Compound & Symmetry & Case & Functional & Remark & Volume [Å³/atom] & measured \\
\hline
Cu-In-Sn compound CuInSn & P42/mmc & - & PET-MAD-S 1.6 (machine-learned potential) & - & 21.5 & - \\
ordered ZnS0.8Te0.2 & P3m1 & -1% strain applied along the [1-100] axis & DFT-PBEsol & - & 20.7 & - \\
LiSnP & P3m1 & - & vdW-DF-C09 & - & 22.5 & - \\
indium gallium phosphide In2GaP3 & R3 & - & DFT-PBEsol & - & 23.5 & - \\
ZnCd2Se3 & P3m1 & -2% uniaxial strain along [0001] & DFT (LDA) & - & 25.4 & - \\
zirconium telluride ZrTe & P4/nmm & - & hybrid DFT (HSE06) & - & 25.4 & ZrTe (P-6m2): volume = 23.68 Å³/atom (diffraction) \\
YClBr2 & C2/m & (001) in-plane biaxial strain of +2.25% & r²SCAN+D3(BJ) & - & 35.0 & - \\
SrSnSe2 & Cm & - & vdW-DF-C09 & doubtful & 28.7 & - \\
indium tin antimonide InSnSb & P3m1 & +1.5% strain applied along the [0001] axis & OFR2 & - & 28.5 & - \\
Nb-Cr-Co compound NbCrCo & Imma & - & hybrid DFT (HSE06) & - & 12.8 & - \\
W2RuPt & P4/mmm & - & DFT-PBEsol & - & 14.7 & - \\
Mg2LaZnHg & Cmcm & - & DFT (r2SCAN) & - & 24.1 & - \\